With PBEsol, we obtain for hexagonal ZrPt3 (space group P6_3/mmc, #194) (remark: doubtful) an intrinsic resistivity at 300 K of 21.0 uOhm cm.
With Tersoff (force field), we obtain for wurtzite GaN (space group P63mc) (-3% biaxial strain in the (0001) plane) an E(ε) − E(0) of 28.17 meV atom⁻¹ and a mean in-plane normal stress in the tension-positive convention of -13.62 GPa.
Calculations on tetragonal IrCuAl2 (space group P4/mmm, #123) with r2SCAN+SOC yield a formation energy from the elements of -0.62 eV per atom.
Calculations on Ta2RuAg (space group I4/mmm) with PBEsol yield an atomic volume of 16.0 Å^3/atom.
Calculations on CaPb2Bi2 (space group P-3m1) with PET-OMAD-S (machine-learned potential) yield a second-order elastic constant C44 of 9.48 GPa and a ν_VRH of 0.424.
Calculations on monoclinic Na (space group C2/m, #12) with PET-OMAD-S (machine-learned potential) (remark: doubtful) yield a Voigt–Reuss–Hill shear modulus of 2.77 GPa, an E_VRH of 7.46 GPa, an E − E_bcc of -1.35 meV atom⁻¹, a ν_VRH of 0.345, a polycrystalline P-wave velocity of 3.345 km s⁻¹ and an aggregate shear-wave velocity V_S of 1.626 km s⁻¹. As measured, Na (Im-3m) has a Poisson's ratio of 0.34 and a transverse speed of sound of 1.7 km/s (293 K). As measured, Na (bcc, Im-3m) has a shear modulus of 2.52 GPa, a Young's modulus of 6.8 GPa and a longitudinal speed of sound of 3310 m/s.
With PBE, we obtain for hexagonal TiNb2N3 (space group P-6m2, #187) a lowest optical-branch frequency at the BZ center (negative for an imaginary mode) of 162.1 cm^-1.
With r2SCAN, we obtain for zinc-blende GaP (space group F-43m) (-2.25% biaxial strain in the (001) plane, other dimensions held) a hole effective mass (harmonic mean over directions) of 0.235 mₑ, an E(ε) − E(0) of 14.25 meV atom⁻¹ and a mean in-plane normal stress in the tension-positive convention of -5.179 GPa. Measurements on unstrained GaP (F-43m) find a hole mass of 0.5 m_e (298 K).
Calculations on tetragonal Na2ClF (space group P4/mmm, #123) with PBEsol yield a largest normal-mode wavenumber at the simulation cell's Brillouin-zone center of 297.0 cm^-1.
Calculations on cubic diamond (C) (pressurized to 12 GPa) with WC yield a computed band-gap energy of 4.25 eV. As measured, C (diamond, Fd-3m) at ambient pressure has a band gap of 5.5 eV (300 K).
With LDA, we obtain for rhombohedral KLaS2 (space group R-3m, #166) ((0001)-plane biaxial strain: +4.5%, cell clamped out of plane) an E(ε) − E(0) of 38.58 meV atom⁻¹ and a mean in-plane normal stress in the tension-positive convention of 4.606 GPa.
Calculations on wurtzite ZnS (space group P6_3mc, #186) (-3% strain along [0001], no Poisson relaxation) with vdW-DF yield a hole effective mass (harmonic mean over directions) of 0.429 mₑ, an E(ε) − E(0) of 6.545 meV atom⁻¹ and a uniaxial stress (tension positive) of -3.453 GPa. Measurements on unstrained ZnS (P63mc) find a hole mass of 1.4 m_e (along c, top).
With GW (G0W0@PBE), we obtain for half-Heusler YNiSb (uniaxially strained by +3% along [001]) a computed band-gap energy of 0.79 eV.
With PBEsol, we obtain for A15 V3Ir a lowest optical-branch frequency at the BZ center (negative for an imaginary mode) of 136.6 cm^-1, an electron-phonon coupling constant λ of 0.328 and an electronic mean free path ℓ at 300 K of 5.615 nm.
With MACE-MPA-0 (machine-learned potential), we obtain for tetragonal Ti2Cd (space group I4/mmm, #139) ((001) biaxial strain, ε = +0.8%) a lowest optical-branch frequency at the BZ center (negative for an imaginary mode) of 108.0 cm^-1.
With PBEsol, we obtain for tetragonal BeZnS2 (space group P-4m2, #115) an atomic volume of 16.6 Å^3/atom.